First-principles data

compound; symmetry; system; functional; remark; highest-frequency Γ mode without LO–TO splitting [cm-1]; observed
PtIrNiMn; Pmmm; -; DFT-HSE06; "doubtful; without LO-TO splitting"; 252; -
AlInB2N4; Pm; -; SevenNet-0 (machine-learned potential); without LO-TO splitting; 1009; -
ordered Si0.5Ge0.5Cl2; Pmn2_1; +3% (100) biaxial strain; r2SCAN+D3(BJ); without LO-TO splitting; 607; -
SnPd5Se2; I4/mmm; ε_biax = +3% in the (001) plane, all other strains zero; rVV10; without LO-TO splitting; 192; -
SnHfS4; P3m1; -; PET-OMat-S+D3(BJ) (machine-learned potential); without LO-TO splitting; 357; -
AuAg2; I4/mmm; +2% (001) biaxial strain; DFT-PBEsol; without LO-TO splitting; 162; -
AlGa3BAs5; Imm2; -; PET-OMAD-S (machine-learned potential); without LO-TO splitting; 562; -
In6PAs2Sb3; P3m1; -; PET-MAD-S 1.6 (machine-learned potential); without LO-TO splitting; 305; -
AlFe3; Fm-3m; +2% (001) biaxial strain; DFT (LDA); "doubtful: the run may have ended in a false, metastable or unconverged electronic or spin state; without LO-TO splitting"; 388; -
Na2AsPS4; P1; +2% uniaxial deformation along [001], cell otherwise fixed; DFT-r2SCAN; without LO-TO splitting; 508; -
Zr3GeO8; Pmmm; -; r2SCAN+D3(BJ); without LO-TO splitting; 847; -
Sc3P2Se; Immm; -; DFT-HSE06; without LO-TO splitting; 341; -
TlSiS3; P-31m; +1.5% (0001) biaxial strain; vdW-DF3-opt1; without LO-TO splitting; 506; -
In2Ti2O7; C2/m; -3% biaxial strain in the (001) plane, other dimensions held; CAM-B3LYP+SOC; without LO-TO splitting; 968; -
Sr3Li3P2Sb; P-62m; -; PET-OMAD-S (machine-learned potential); without LO-TO splitting; 348; -
hexagonal BaBr2; -; +3% uniaxial deformation along [1-100], cell otherwise fixed; DFT-r2SCAN; without LO-TO splitting; 132; -
low quartz (SiO2); -; -; DFT-HSE06; without LO-TO splitting; 1182; highest zone-centre phonon = 1157 cm⁻¹ (1.5 K, infrared reflectivity fit)
ZrV2C2; R-3m; -; DFT-r2SCAN; without LO-TO splitting; 602; -
PtHfSr; P4/nmm; -; DFT-HSE06; without LO-TO splitting; 161; -
D03 GaFe3; -; at 4 GPa; DFT-r2SCAN; without LO-TO splitting; 300; -
TaTe2H; R3m; -; rVV10; without LO-TO splitting; 849; -
Rb2K2AgF5; C2/m; -; DFT-PBEsol; without LO-TO splitting; 258; -
monoclinic fergusonite NbLuO4; -; -; DFT-HSE06; without LO-TO splitting; 832; -
Cu2NiMn; I4/mmm; fixed MnPtCu2 cell; DFT-PBEsol; without LO-TO splitting; 222; -